DFT results

orthorhombic CoZnB (Cmcm) was studied in r2SCAN meta-GGA (remark: the magnetic order is undecided), where its largest atom-resolved magnetic moment equals 0.80 Bohr magnetons, its magnetization equals 0.00 T, its magnitude of the spin polarization at the Fermi level equals 0.00 % and its energetic preference for ferromagnetism over the lowest-lying alternative ordering equals -1 meV per magnetic atom.
Within r2SCAN+rVV10, hexagonal Mg2In2Te5 (P63/mmc) (ISPIN = 1) is found to have a calculated minimum direct energy gap of 0.89 eV.
Within r2SCAN meta-GGA, orthorhombic ZrTi2Si (Cmcm) is found to have a ΔHf of -0.6 eV per atom.
Within r2SCAN+rVV10, orthorhombic AuTe2Cl (Cmcm) is found to have a ΔHf of -0.3 eV per atom.
Within HSE06 hybrid DFT, cubic NiO (Fm-3m) is found to have a calculated electronic band gap of 4.6 eV. Experimentally, it has a band gap of 4.3 eV (rocksalt (cubic)).
Within r2SCAN meta-GGA, hexagonal Zr6MnTe2(10-10) surface (P-62m) is found to have a surface formation energy of 1.1 J/m2.
cubic LiVCoGe (F-43m) was studied in r2SCAN meta-GGA, where its V/N equals 12 Å3/atom.
NbV2Pd9 (I4/mmm) was studied in r2SCAN meta-GGA, where its elastic shear modulus equals 82 GPa and its E-modulus equals 215 GPa.
Within PBEsol+DMFT at 600 K with no U on the anions and a fixed double counting, paramagnetic, TiMo2Mn2Ru4Zn2Sb (I4/mmm) (double counting: fixed, bands: pbesol, kelvin: 600) is found to have a gap in the paramagnetic DMFT spectral function of 0.0 eV, a DMFT mass enhancement 1/Z of 1.64, a Sommerfeld constant per formula unit calculated within DMFT of 18.6 mJ/(mol K²), a maximum single-axis long-lived local moment of the paramagnetic phase from DMFT of 0.74 Bohr magnetons and a maximum root-mean-square z component of the instantaneous local moment in DMFT of 2.22 Bohr magnetons.
Within r2SCAN meta-GGA, tetragonal LiMgGaAlPbBi (P4/mmm) is found to have a V/N of 24 Å3/atom.
Within r2SCAN+rVV10, tetragonal K2CuTiO4 (P-4n2) is found to have a ΔHf of -2.1 eV per atom.
FeRuO4 (I41md) was studied in r2SCAN meta-GGA, where its calculated density equals 5.92 g/cc, its energy relative to competing phases equals -7 meV atom⁻¹ and its atomisation energy per atom equals 5.05 eV per atom.